DFT results

| Crystal | Space group | System | Theory | Remark | Result | experiment |
|---|---|---|---|---|---|---|
| orthorhombic GaAl3P2As2 | Amm2, No. 38 | - | TM | - | theoretical direct gap E_g,dir 1.451 eV | - |
| tetragonal BeZnSi2As4 | I-4, No. 82 | - | optB88-vdW | - | theoretical direct gap E_g,dir 1.240 eV | - |
| rhombohedral GeBiTe3 | R-3, No. 148 | on the lattice of GeSbTe3 | optB88-vdW | doubtful: the gap is so narrow that the bands may be crossed or inverted | theoretical direct gap E_g,dir 0.137 eV | - |
| orthorhombic NaNO2 | Imm2, No. 44 | - | AM05 | - | theoretical direct gap E_g,dir 2.562 eV | optical gap 3.14 eV (293 K) |
| YAgSn2S4 | P2/m | -1% uniaxial strain along [001] | DD-r2SCANH | - | theoretical direct gap E_g,dir 1.391 eV | - |
| monoclinic SiSSe | C2/m, No. 12 | - | vdW-DF3-opt1 | doubtful: it relaxed to a cell whose proportions differ from the given one's by over 8% | theoretical direct gap E_g,dir 2.236 eV | - |
| rhombohedral KCuCl2 | R-3m, No. 166 | +2% biaxial strain in the (0001) plane | HSE06 | - | theoretical direct gap E_g,dir 5.073 eV | - |
| tetragonal Ca2LaNbO6 | I4/m, No. 87 | - | HSE06 | - | theoretical direct gap E_g,dir 4.716 eV | - |
| tetragonal In4N2PAs | I-4, No. 82 | +1.5% biaxial strain in the (001) plane | HSE06 | - | theoretical direct gap E_g,dir 0.272 eV; E_strain 3.171 meV per atom; average in-plane normal stress (+ tensile, − compressive) 1.588 GPa | - |
| K2H6PbO6 | R-3 | - | HSE06 | - | theoretical direct gap E_g,dir 3.792 eV | - |
| c-BP | - | - | LDA (VWN) | - | theoretical direct gap E_g,dir 3.381 eV | BP (F-43m): smallest direct gap 4.25 eV (film, photo- and electroreflectance) |
| trigonal HgZn7S6Te2 | P3m1, No. 156 | - | HSE06 | - | theoretical direct gap E_g,dir 0.941 eV | - |
| monoclinic ZrPtSSe3 | Pm, No. 6 | - | rev-vdW-DF2+SOC | - | theoretical direct gap E_g,dir 0.460 eV | - |
| BaSrBiTaO6 | Cm | - | LC-ωPBE | - | theoretical direct gap E_g,dir 8.712 eV | - |
| Mg2CdHgS2Se2 | Pmm2 | +3% biaxial strain in the (010) plane | r2SCAN+D3(BJ) | - | theoretical direct gap E_g,dir 1.531 eV | - |
| tetragonal PbSiN2 | I-42d, No. 122 | - | r2SCAN+rVV10 | - | theoretical direct gap E_g,dir 1.151 eV | - |
| rhombohedral Mg2HgZn2Te5 | R3m, No. 160 | - | HSE06 | - | theoretical direct gap E_g,dir 1.469 eV | - |
| trigonal LiIrSe2 | P-3m1, No. 164 | - | DD-RSH-CAM | - | theoretical direct gap E_g,dir 1.749 eV | - |
| tetragonal CaSnN2 | I-42d, No. 122 | - | RS-DDH | - | theoretical direct gap E_g,dir 2.473 eV | CaSnN2 (R-3m): band gap 2.3 eV (UV-vis diffuse reflectance) |
| orthorhombic In2Ga3P2As3 | Imm2, No. 44 | -1% biaxial strain in the (001) plane | v2-sregTM | - | theoretical direct gap E_g,dir 0.663 eV | - |
| tetragonal ZnSnP2 | P-4m2, No. 115 | +1% biaxial strain in the (001) plane | HSEsol | - | theoretical direct gap E_g,dir 1.244 eV | unstrained ZnSnP2 (I-42d): band gap 1.45 eV (298 K) |
| hexagonal NaSnP | P63mc, No. 186 | - | HSE06+D3(BJ) | - | theoretical direct gap E_g,dir 1.854 eV | - |
| tetragonal WOF4 | I4, No. 79 | - | HSE06 | - | theoretical direct gap E_g,dir 6.439 eV | - |
| Ag3NbS4 | P-43m | - | DD-r2SCANH | - | theoretical direct gap E_g,dir 3.582 eV | - |
| Mg3Zn2O5 | R-3m | - | MS0 | - | theoretical direct gap E_g,dir 3.397 eV | - |
| tetragonal BeCN2 | I-4m2, No. 119 | at 10 GPa | PBE0-1/3 | - | theoretical direct gap E_g,dir 6.724 eV | - |
| Ba4SeS2Te | Pmmm | +1.5% uniaxial strain along [001] | HSE06 | - | theoretical direct gap E_g,dir 2.636 eV | - |
| tetrarooseveltite (BiAsO4) | - | - | HSE06 | - | theoretical direct gap E_g,dir 4.573 eV | - |
| Be2SnSiP4 | I-4 | +3% biaxial strain in the (001) plane | HSE06 | - | theoretical direct gap E_g,dir 1.882 eV | - |
| rhombohedral Lu2O3 | R-3, No. 148 | - | vdW-DF | - | theoretical direct gap E_g,dir 4.076 eV | Lu2O3 (cubic, Ia-3): band gap 5.8 eV |
| orthorhombic Cd2SnSe2S2 | Fmm2, No. 42 | - | HISS+SOC | - | theoretical direct gap E_g,dir 2.579 eV | - |
| tetragonal Al4AsSb3 | I-42m, No. 121 | - | HSE06 | - | theoretical direct gap E_g,dir 1.683 eV | - |